DFT results

Task: estimate the DFT-PBE result for rock-salt HfN (Fm-3m) (at 1.5 GPa).
Answer: unit cell dimension a 4.535 angstrom, density 13.71 g/cm^3, average nearest-neighbour interatomic distance 2.268 angstrom, shortest N–neighbor distance in the first coordination shell 2.268 angstrom, d_max from N to its first coordination shell 2.268 angstrom and volume change -0.555 %
In the lab, HfN (NaCl type, Fm-3m) at ambient pressure shows a density of 13.8 g/cm³ (X-ray density). In the lab, HfN (rock-salt, Fm-3m) at ambient pressure shows a = 4.54 Å.

Task: estimate the DFT-r2SCAN result for AgGaSeS (I2₁2₁2₁) ((001)-plane biaxial strain: -1%).
Answer: unit cell dimension a 5.700 angstrom, b-axis length 5.922 angstrom, c 10.87 angstrom, density 5.226 g/cm^3, average nearest-neighbour interatomic distance 2.384 angstrom and shortest S–neighbor distance in the first coordination shell 2.299 angstrom

Q: What does DFT-PBEsol give for zinc-blende SiGe (F4̄3m)?
A: The unit cell dimension a is 5.539 angstrom, the density is 3.937 g/cm^3, the average nearest-neighbour interatomic distance is 2.398 angstrom, the shortest Si–neighbor distance in the first coordination shell is 2.398 angstrom and the d_max from Si to its first coordination shell is 2.398 angstrom.

Q: What does DFT-PBEsol give for HfSiC₂ (P6₃mc)?
A: The unit cell dimension a is 3.344 angstrom, the c is 10.72 angstrom, the density is 7.378 g/cm^3, the average nearest-neighbour interatomic distance is 1.945 angstrom, the shortest C–neighbor distance in the first coordination shell is 1.853 angstrom and the d_max from C to its first coordination shell is 2.227 angstrom.

Task: estimate the DFT-PBE result for Sr₂MgWO₆ (Fm3̄m) (P = 2 GPa).
Answer: unit cell dimension a 7.955 angstrom, density 6.325 g/cm^3 and average nearest-neighbour interatomic distance 2.118 angstrom

Task: estimate the DFT-PBEsol result for α-quartz SiO₂ (P3₁21) ((0001)-plane biaxial strain: -1.2%).
Answer: unit cell dimension a 4.899 angstrom, c 5.464 angstrom, density 2.635 g/cm^3, average nearest-neighbour interatomic distance 1.620 angstrom, shortest O–neighbor distance in the first coordination shell 1.620 angstrom and d_max from O to its first coordination shell 1.625 angstrom
Experimentally, unstrained SiO2 (P3221) has a = 4.914, c = 5.405 Å (298 K, X-ray diffraction). Experimentally, unstrained SiO2 (α-quartz (low quartz), P3121) has a density of 2.65 g/cm³.

Task: estimate the DFT-PBEsol result for Pd₂GeSi (Pmn2₁) (uniaxial [001] strain of -0.75%).
Answer: unit cell dimension a 3.503 angstrom, b-axis length 5.679 angstrom, c 6.109 angstrom, density 8.569 g/cm^3, average nearest-neighbour interatomic distance 2.460 angstrom and shortest Si–neighbor distance in the first coordination shell 2.423 angstrom

Q: What does PBE+D3(BJ) give for V₂WMoS₈ (Pmm2) ((010)-plane biaxial strain: +1.6%)?
A: The unit cell dimension a is 3.195 angstrom, the b-axis length is 11.70 angstrom, the c is 5.545 angstrom, the density is 5.112 g/cm^3, the average nearest-neighbour interatomic distance is 2.365 angstrom and the shortest V–neighbor distance in the first coordination shell is 2.350 angstrom.

Q: What does DFT-PBE give for α-Sr2VO4 (I4/mmm)?
A: The unit cell dimension a is 3.837 angstrom, the c is 12.78 angstrom, the density is 5.120 g/cm^3 and the average nearest-neighbour interatomic distance is 2.115 angstrom.
Experimentally, Sr2VO4 (I4/mmm) has a = 3.834, c = 12.57 Å (tetragonal, polycrystal, powder X-ray diffraction).

Task: estimate the DFT-PBEsol result for rhombohedral Th₂Co₁₇ (uniaxial [112̄0] strain of +3%).
Answer: unit cell dimension a 8.240 angstrom, c 11.89 angstrom, density 10.24 g/cm^3, average nearest-neighbour interatomic distance 2.404 angstrom, shortest Co–neighbor distance in the first coordination shell 2.323 angstrom and d_max from Co to its first coordination shell 2.930 angstrom

Q: What does DFT-PBEsol give for Mn2FeCo (P4/mmm) (+2% uniaxial strain along [001])?
A: The unit cell dimension a is 2.766 angstrom, the c is 5.705 angstrom, the density is 8.549 g/cm^3, the average nearest-neighbour interatomic distance is 2.415 angstrom, the shortest Fe–neighbor distance in the first coordination shell is 2.410 angstrom and the d_max from Fe to its first coordination shell is 2.410 angstrom.

Q: What does DFT-PBEsol give for Sr₂HfMnO₆ (P4/mmm) (P = 5 GPa) (remark: not the ground state)?
A: The unit cell dimension a is 3.952 angstrom, the c is 7.729 angstrom, the density is 6.942 g/cm^3, the average nearest-neighbour interatomic distance is 2.070 angstrom, the shortest Mn–neighbor distance in the first coordination shell is 1.820 angstrom and the d_max from Mn to its first coordination shell is 1.976 angstrom.

Q: What does DFT-PBEsol give for Mg₂SnSiN₄ (I4̄) ((001)-plane biaxial strain: -1%)?
A: The unit cell dimension a is 4.664 angstrom, the c is 8.920 angstrom, the density is 4.304 g/cm^3, the average nearest-neighbour interatomic distance is 1.881 angstrom, the shortest N–neighbor distance in the first coordination shell is 1.764 angstrom and the d_max from N to its first coordination shell is 1.764 angstrom.

Q: What does DFT-PBE give for LiNbO₃ (C2/m) ((010)-plane biaxial strain: -1.5%)?
A: The unit cell dimension a is 5.014 angstrom, the b-axis length is 9.816 angstrom, the c is 5.077 angstrom, the density is 3.986 g/cm^3, the average nearest-neighbour interatomic distance is 1.966 angstrom and the shortest O–neighbor distance in the first coordination shell is 1.942 angstrom.
As measured, unstrained LiNbO3 (R3c) has a density of 4.7 g/cm³ (single crystal, Li-deficient).

Q: What does DFT-PBE give for La₂Mn₂In (P4/mbm)?
A: The unit cell dimension a is 7.596 angstrom and the c is 4.305 angstrom.

Task: estimate the DFT-PBEsol result for Cu2SSe (P-6m2).
Answer: unit cell dimension a 3.859 angstrom, c 16.69 angstrom, density 5.508 g/cm^3 and average nearest-neighbour interatomic distance 2.272 angstrom

Q: What does DFT-PBE give for hexagonal Mg2Ni (P6222)?
A: The unit cell dimension a is 5.198 angstrom, the c is 13.20 angstrom, the density is 3.462 g/cm^3, the average nearest-neighbour interatomic distance is 2.645 angstrom, the shortest Mg–neighbor distance in the first coordination shell is 2.651 angstrom and the d_max from Mg to its first coordination shell is 3.387 angstrom.
In the lab, it shows a = 5.19, c = 13.21 Å (Mg2Ni type) and a density of 3.43 g/cm³ (hexagonal, calculated from unit cell).

Q: What does DFT-PBE give for SnSiGe2 (R-3m) (+2.25% biaxial strain in the (0001) plane)?
A: The unit cell dimension a is 4.242 angstrom, the c is 41.15 angstrom, the density is 4.539 g/cm^3, the average nearest-neighbour interatomic distance is 2.533 angstrom, the shortest Ge–neighbor distance in the first coordination shell is 2.444 angstrom and the d_max from Ge to its first coordination shell is 2.677 angstrom.

Task: estimate the DFT-PBE result for CdMnTe2 (P-3m1).
Answer: unit cell dimension a 4.241 angstrom, c 6.890 angstrom, density 6.538 g/cm^3, average nearest-neighbour interatomic distance 2.958 angstrom and min. NN distance for Cd 3.072 angstrom

Q: What does DFT-PBEsol give for WMoO₆ (P4/nmm) ((001)-plane biaxial strain: +3%)?
A: The unit cell dimension a is 5.461 angstrom, the c is 7.763 angstrom, the density is 5.390 g/cm^3, the average nearest-neighbour interatomic distance is 1.848 angstrom, the shortest O–neighbor distance in the first coordination shell is 1.749 angstrom and the d_max from O to its first coordination shell is 1.943 angstrom.

Q: What does DFT-PBEsol give for α-Sc?
A: The unit cell dimension a is 3.278 angstrom, the c is 5.081 angstrom, the density is 3.158 g/cm^3 and the average nearest-neighbour interatomic distance is 3.168 angstrom.
In the lab, it shows a = 3.309, c = 5.273 Å (α) and a density of 2.989 g/cm³ (hexagonal).

Q: What does DFT-PBE give for MnFe₆Ga₆ (Immm)?
A: The unit cell dimension a is 4.967 angstrom, the b-axis length is 8.403 angstrom and the c is 8.590 angstrom.

Task: estimate the rev-vdW-DF2 result for WCrTe₄ (P6̄m2).
Answer: unit cell dimension a 3.580 angstrom, c 13.80 angstrom, density 8.088 g/cm^3, average nearest-neighbour interatomic distance 2.712 angstrom, shortest W–neighbor distance in the first coordination shell 2.745 angstrom and d_max from W to its first coordination shell 2.745 angstrom

Q: What does DFT-PBE give for KCo₄In₂ (I4/mcm)?
A: The unit cell dimension a is 8.379 angstrom and the c is 7.514 angstrom.

Task: estimate the DFT-PBEsol result for CuO (Fm-3m) (at 4 GPa).
Answer: unit cell dimension a 4.151 angstrom, density 7.386 g/cm^3, average nearest-neighbour interatomic distance 2.076 angstrom, shortest O–neighbor distance in the first coordination shell 2.076 angstrom, d_max from O to its first coordination shell 2.076 angstrom and volume change -1.724 %
As measured, CuO (tenorite, C2/c) at ambient pressure has a density of 6.5 g/cm³ (mineral specific gravity).

Task: estimate the DFT-r2SCAN result for HgZn₅Te₆ (Cm) ((100)-plane biaxial strain: -3%).
Answer: unit cell dimension a 7.682 angstrom, b-axis length 12.73 angstrom, c 7.350 angstrom, density 6.304 g/cm^3, average nearest-neighbour interatomic distance 2.616 angstrom and shortest Te–neighbor distance in the first coordination shell 2.590 angstrom

Q: What does DFT (LDA) give for HgBa₂CuO₄ (P4/mmm)?
A: The unit cell dimension a is 3.802 angstrom, the c is 9.417 angstrom, the density is 7.352 g/cm^3, the average nearest-neighbour interatomic distance is 2.112 angstrom and the shortest O–neighbor distance in the first coordination shell is 1.901 angstrom.
Measurements on it find a = 3.88, c = 9.51 Å (Hg-1201, 6.3% of HgO-layer oxygen sites occupied).

Task: estimate the DFT-PBE result for Ga₄AlP₅ (Cm).
Answer: unit cell dimension a 12.91 angstrom, b-axis length 3.894 angstrom, c 9.534 angstrom, density 3.669 g/cm^3, average nearest-neighbour interatomic distance 2.382 angstrom and cell angle beta (conventional cell) 119.5 deg

Q: What does DFT-PBE give for CaN2 (I4/mmm)?
A: The unit cell dimension a is 3.620 angstrom, the c is 5.973 angstrom, the density is 2.889 g/cm^3 and the average nearest-neighbour interatomic distance is 1.624 angstrom.
As measured, it has a = 3.575, c = 5.984 Å (298 K, powder X-ray diffraction).

Q: What does DFT-PBE give for Fe₂Co₂PdPtMnNi (R3m) (P = 6 GPa)?
A: The unit cell dimension a is 2.667 angstrom, the c is 49.00 angstrom, the density is 10.64 g/cm^3, the average nearest-neighbour interatomic distance is 2.502 angstrom, the shortest Pd–neighbor distance in the first coordination shell is 2.645 angstrom and the d_max from Pd to its first coordination shell is 2.684 angstrom.

Q: What does DFT-PBE give for SbB₃P₄ (R3m) (P = 3 GPa)?
A: The unit cell dimension a is 3.168 angstrom, the c is 39.76 angstrom, the density is 4.009 g/cm^3, the average nearest-neighbour interatomic distance is 2.023 angstrom and the Sb-site bond distance averaged over the first neighbor shell is 2.612 angstrom.

Q: What does PBE+U give for CoAu₂O₄ (Pnma)?
A: The unit cell dimension a is 7.061 angstrom, the b-axis length is 7.271 angstrom and the c is 7.506 angstrom.